Simulation summary

A sheet of C (P6/mmm) (1 layer) was studied in N12-SX (remark: doubtful), where its vacuum work function equals 4.2 eV. When C (epitaxial graphene on buffer layer, P63/mmc) is measured, the work function is 4.28 eV (monolayer, XPEEM photoemission threshold).
The (110) surface of BaSc4Al5 (P4/mmm) (9.8 Å film) was studied in DFT-r2SCAN, where its average nearest-neighbor distance equals 2.963 Å, its geometric slab thickness excluding atomic radii equals 8.864 Å and its shortest interatomic distance equals 2.876 Å.
Within PBEsol+DMFT, calcite-type TiBO3 (R-3c) is found to have a largest long-lived d-shell local moment in the paramagnetic state of 0.978 μ_B and a maximum equal-time d-shell moment of 1.314 μ_B.
Within DFT-PBEsol, the point defect Ti(Ga) (site 2 of 2) in beta-Ga2Se3 (1-in-12 replacement) is found to have a net spin magnetization integrated over the cell of 1 μ_B and a maximum local spin moment of 0.694 μ_B.
Within DFT-HSE06, WTiO5(010) surface (Cm) (3.8 Å thick film) is found to have a surface formation energy of 0.5 J/m2.
Within HSE12s, the point defect Zr(Co) (site 1 of 2) in C14 Laves phase Co2Ta (1-in-24 replacement) is found to have a N(E) within ~0.4 eV of EF of 0.449 states/eV per atom, a spin polarisation near the Fermi level of 18.37 %, a net spin magnetization integrated over the cell of 53.82 μ_B and a maximum local spin moment of 2.454 μ_B.
MgCa4Te5 (Immm) was studied in SevenNet-0 (machine-learned potential), where its GH equals 20.49 GPa, its VRH Young's modulus equals 52.53 GPa, its highest Γ-point phonon frequency of the simulation cell equals 207.2 1/cm, its Hill-averaged Poisson ratio equals 0.282, its polycrystalline longitudinal sound velocity equals 3.954 km/s and its shear sound speed (polycrystalline) equals 2.180 km/s.
Within DFT-r2SCAN, Sn3RuSr(100) surface (I4mm) (9.6 Å thick film) is found to have a vacuum work function of 3.9 eV.
Within DFT-PBEsol, Ag2SrSbAs(100) surface (P4/nmm) (9.2 Å thick film) is found to have a N(E) within ~0.2 eV of EF of 0.512 states/eV per atom.
Within PET-MAD-S 1.6+D3(BJ) (machine-learned potential), a freestanding sheet of Pt2ZrS2Se4 (Cm) (layer count 2) is found to have a cleavage energy Ecl of 0.5 J/m2.
Be2Ge2PAs3 (C2) was studied in GAM, where its bulk modulus K equals 66 GPa.
The (010) surface of YScFe2CGe2 (Cm) (7.7 Å film) was studied in DFT-HSE06 (remark: doubtful: it includes the strain energy of another functional's geometry), where its surface formation energy equals 1.4 J/m2.
CdPb4S5(110) surface (I4) (12.9 Å thick film) was studied in DFT-PBEsol, where its ionization potential equals 4.5 eV.
A neutral Ba interstitial in BaSrPd2Ga2 (P-3m1) (24-atom cell) was studied in DFT-r2SCAN, where its maximum host-atom displacement equals 3.136 Å.
Within DFT (LDA), the point defect Fe(Pt) in fluorite-type Sn2Pt (1-in-8 replacement) (remark: doubtful) is found to have a N(E) within ~0.4 eV of EF of 0.388 states/eV per atom.
The (11-20) surface of TiCoAl2 (R-3m) (5.5 Å film) was studied in DFT-r2SCAN, where its average nearest-neighbor distance equals 2.491 Å, its geometric slab thickness excluding atomic radii equals 4.269 Å and its shortest interatomic distance equals 2.284 Å.
Within r2SCAN+D3(BJ)-ATM, a freestanding sheet of ZrS2Br2 (P-1) (1L nanosheet) is found to have a cleavage energy Ecl of 0.2 J/m2.
The point defect Ti(Nb) in FeCr3Nb2 (R-3m) (1-in-8 replacement) was studied in DFT-r2SCAN, where its cell parameter a equals 4.797 Å, its c equals 12.34 Å, its average bond length at the dopant site (16 nearest neighbors) equals 2.882 Å and its change in cell volume per atom equals -0.542 %.
Within HISS, CuAgF6(11-20) surface (R-3) (10.5 Å thick film) is found to have a net magnetic moment μ of 0.0 Bohr magnetons per atom.
MoVSi2Ge2 (Aem2) was studied in DFT-r2SCAN, where its average distance between Si and its 10 nearest neighbours equals 2.646 Å.
Within DFT (LDA), Mo2W2Ta(10-11) surface (R-3m) (11.2 Å thick film) is found to have a N(E) within ~0.2 eV of EF of 0.805 states/eV per atom.
Within DFT (LDA), the point defect S(O) (2-fold site) in VBaO3Cl (Pnma) (1-in-24 replacement) (remark: doubtful: it includes the strain energy of another functional's geometry) is found to have a substitution energy E_sub of 3.3 eV.
The point defect As(Bi) in anti-K2NiF4-type Bi2Ca4O (1-in-10 replacement) was studied in r2SCAN+SOC, where its substitution energy E_sub equals -0.8 eV.
Within DFT-HSE06, the point defect Pb(Mo) in Mo2NbTi (P4/mmm) (1-in-16 replacement) is found to have a N(E) within ~0.4 eV of EF of 0.837 states/eV per atom.
Within DFT-r2SCAN, AlNi3U2(10-10) surface (P63/mmc) (8.9 Å thick film) (remark: doubtful) is found to have a surface formation energy of 1.8 J/m2.
Within DFT-r2SCAN, the point defect Ge(Sb) in SbFeO2F2 (C2/c) (1-in-6 replacement) is found to have a cell parameter a of 11.97 Å, a b-axis length of 5.024 Å, a c of 5.452 Å, an average bond length at the dopant site (4 nearest neighbors) of 1.792 Å and a change in cell volume per atom of 0.864 %.
Within DFT-PBEsol, the (010) surface of Hf2Ti3Ge4 (P21/c) (13.7 Å film) is found to have a vacuum work function of 3.5 eV.
Within HSE12s, In substituting for Ge in post-perovskite MgGeO3 (Cmcm) (25% In) is found to have a net spin magnetization integrated over the cell of 1 μ_B and a maximum local spin moment of 0.270 μ_B.
In3ZnAg3 (P63/mmc) was studied in DFT-r2SCAN, where its cell parameter a equals 8.686 Å, its c equals 4.378 Å, its density equals 8.515 g/cc, its average nearest-neighbor distance equals 2.774 Å and its shortest interatomic distance equals 2.747 Å.
The neutral point defect Ti(Sn) in SnCuTi2 (P4/mmm) (32-atom cell, μi = μi(pure element)) was studied in DFT-HSE06 (remark: doubtful: it includes the strain energy of another functional's geometry), where its formation energy equals 2.0 eV.
The neutral point defect Vac(Ta) in TaTi6SiC4 (P-6m2) (48-atom cell, μi = μi(pure element)) was studied in MS-PBEl (remark: doubtful: it includes the strain energy of another functional's geometry), where its formation energy equals 2.5 eV.
Within DFT-PBEsol, NiCu2Sn4 (C2/m) is found to have an average volume per atom of 19 Å3/atom.